Computed values

Formula	Space group	System	Functional	Remark	Result	measured
GaIn₃N₃As	Pm	-	PET-MAD-S 1.6 (machine-learned potential)	-	shear modulus (VRH average) 45.10 GPa; VRH Young's modulus 118.9 GPa; Poisson's ratio (Voigt–Reuss–Hill average) 0.318; empirically estimated Vickers hardness 6.810 GPa	-
ordered Ta₀.₅Nb₀.₅P	Pc	(010) slab, t_film = 9.4 Å	r2SCAN meta-GGA	-	avg. NN distance rNN 2.474 Å; film thickness measured between the outermost atomic centers 8.389 Å; smallest interatomic separation 2.383 Å	-
Ti2TaNbC4	R3m	neutral Nb-on-Ti antisite (site 2 of 2), 32-atom cell, from the pure elements	MACE-MPA-0 (machine-learned potential)	-	E_f 0.66 eV	-
ZrTiH4	C2/m	Bi substituting for Zr, 1 in 4	DFT (PBEsol)	-	average DOS within approximately ±0.4 eV of the Fermi level 0.382 states/eV per atom	-
copper	-	(311) slab, t_film = 8.5 Å	DFT (PBE)	-	E_vac − EF 4.20 eV	work function 4.42 eV ((311) face)
Al3Sn	I4/mmm	neutral Al vacancy (site 1 of 2), 32-atom cell	PBE+D3(BJ)	-	average DOS within approximately ±0.4 eV of the Fermi level 0.476 states/eV per atom	-
AuCu3-type YIn3	Pm-3m	-	DFT (PBEsol)	doubtful	average DOS within approximately ±0.2 eV of the Fermi level 0.470 states/eV per atom; Fermi-surface average of vF 6.400 10⁵ m/s	-
NiPdSi	P6̄2m	-	DFT (PBE)	-	volume 12.8 Å³ per atom	-
Zn2SSe	R3m	(11-20) surface, 5.8 Å film	HSE06@PBE	-	calculated min. direct gap 3.254 eV	-
WSeTe	Pnma	2D sheet, 1 monolayer	PBE+D3(BJ)	-	avg. NN distance rNN 2.598 Å; thickness excluding van der Waals radii 3.797 Å; lattice parameter a 3.395 Å; lattice parameter b 5.853 Å	-
AgLiF₄	P2₁/c	(001) slab, t_film = 4.0 Å	r2SCAN meta-GGA	-	electron affinity 6.60 eV	-
ferroelectric LiTaO3	R3c	Pb substituting for Li, 1 in 8	PET-OMat-S (machine-learned potential)	-	energy of substitution 3.96 eV	-